Computed values

Formula & Symmetry & Case & Functional & Remark & Highest-frequency Γ mode without LO–TO splitting [cm^-1] & observed \\
\hline
Hg1 Mg5 O6 & Cmmm & - & MACE-MPA-0 (machine-learned potential) & without LO-TO splitting & 570 & - \\
full-Heusler TiCo$_{2}$Sn & - & - & DFT (LDA) & without LO-TO splitting & 232 & - \\
C4 Hf1 Si3 & P3m1 & - & PET-OMAD-S (machine-learned potential) & without LO-TO splitting & 892 & - \\
WO3 & P-421m & +0.5% uniaxial strain along [110] & DFT-PBEsol & without LO-TO splitting & 1034 & - \\
Ag3 Cu1 I4 & R$\bar{3}$m & - & DFT-PBE & without LO-TO splitting & 104 & - \\
NiZnSe2 & R-3m & -2.4% biaxial strain in the (0001) plane, other dimensions held & DFT-PBE & without LO-TO splitting & 214 & - \\
ordered GaSe$_{0.5}$S$_{0.5}$ & - & isolated sheet & SCAN & without LO-TO splitting & 351 & - \\
Br1 N2 P1 Ta2 & Pc & - & PET-OMAD-S (machine-learned potential) & without LO-TO splitting & 752 & - \\
2H-ScCuO2 & P63/mmc & -1.6% biaxial strain in the (0001) plane & DFT-PBE & without LO-TO splitting & 715 & - \\
CaCdBr4 & P2/m & - & PBE+D4 & without LO-TO splitting & 224 & - \\
Ca1 Pd2 Si2 & I4/mmm & - & PET-OMAD-S (machine-learned potential) & without LO-TO splitting & 384 & - \\
Sm2CuS4 & I4/mmm & - & PET-OMat-S (machine-learned potential) & without LO-TO splitting & 449 & - \\
wurtzite CdTe & P6$_{3}$mc & - & PBE+D3 & without LO-TO splitting & 157 & CdTe (F-43m): highest zone-centre phonon = 141 cm⁻¹ (Raman scattering) \\
AuMn & Pm-3m & - & MS2 & not the ground state; without LO-TO splitting & 206 & - \\
W2S3Se & P3m1 & +1% biaxial strain in the (0001) plane, other dimensions held & PBE+D3(BJ) & without LO-TO splitting & 425 & - \\
Ni1 Pd1 Si1 & F$\bar{4}$3m & - & DFT-PBE & without LO-TO splitting & 342 & - \\
Na2PtH6 & Fm-3m & +3% biaxial strain in the (001) plane & DFT-PBEsol & without LO-TO splitting & 2111 & - \\
WC-type VN & - & - & DFT-r2SCAN & without LO-TO splitting & 601 & - \\
B1 Ga1 P2 & R3m & - & rSCAN & without LO-TO splitting & 730 & - \\
TiTa & Cmmm & on the lattice of TiW & PET-OMat-S (machine-learned potential) & without LO-TO splitting & 187 & - \\
S4 Ta1 W1 & - & isolated sheet, -1.5% in-plane uniaxial strain perpendicular to the shortest lattice vector & MACE-MPA-0 (machine-learned potential) & without LO-TO splitting & 385 & - \\
ThRh2Si2 & I4/mmm & - & DFT-r2SCAN & without LO-TO splitting & 398 & - \\
In1 P1 S4 & I$\bar{4}$ & - & PET-OMAD-S+D3(BJ) (machine-learned potential) & without LO-TO splitting & 546 & - \\
In1 N3 Sc2 & Immm & [100], [010] shear strain component = +6.75% & DFT-PBEsol & without LO-TO splitting & 546 & - \\